PBEsol gives Al2MgTe4 in Ama2, no. 40 (remark: without LO-TO splitting) a highest-frequency Γ mode without LO–TO splitting of 341 cm^-1.

SevenNet-0 (machine-learned potential) gives NZr3 in P6322, no. 182 an incompressibility of 136 GPa.

r2SCAN gives GdO4Sb in I41/a, no. 88 (remark: doubtful: the cell is unstable against strain in DFT) an incompressibility of 139 GPa.

r2SCAN predicts that NiSiV in Pnma, no. 62 (+2.4% uniaxial strain along [001]) has a unit-cell parameter a of 5.985 angstrom, a unit cell dimension b of 3.430 angstrom, a lattice constant c of 7.053 angstrom, a ρ of 6.318 g/cc, a mean distance to the closest neighbouring atom of 2.337 angstrom and a shortest bond length from Si to its first coordination sphere of 2.256 angstrom. When NiSiV (Pnma) is measured, a = 5.956 Å (powder, Guinier X-ray diffraction, on the paper's own axes).

HSE06 predicts that BaO3Sb in C2/m, no. 12 (+1.5% uniaxial strain along [001]) (remark: doubtful) has a CBM effective mass of 0.28 m_e.

LDA predicts that AlGe2Ni3 in P4/mmm, no. 123 (at 2.5 GPa) has a DOS near E_F (about ±0.2 eV) of 0.400 states/eV per atom.

PET-OMat-S (machine-learned potential) predicts that Ga3MgNi4 in R-3m, no. 166 has a formation energy of -0.4 eV atom⁻¹.

MACE-MPA-0 (machine-learned potential) predicts that CoFeGaV in P4222, no. 93 has an average volume per atom of 12 Å3/atom.

MACE-MPA-0 (machine-learned potential) gives LuTiZr6 in P-6m2, no. 187 a formation energy of 0.0 eV atom⁻¹.

SevenNet-l3i5 (machine-learned potential) gives FeMnNi9Pt in P4mm, no. 99 (-1.2% biaxial strain in the (001) plane) an elastic strain energy of 2.423 meV atom⁻¹ and an average in-plane stress (tensile positive) of -2.906 GPa.

HSE06 gives Rb2LaYO4 in P2/m (on the lattice of K2LaYO4) a calculated energy gap of 4.5 eV.

HSE06 predicts that Ca2O4Sn in Pbam, no. 55 has a first-shell O bond distance (max.) of 2.523 angstrom.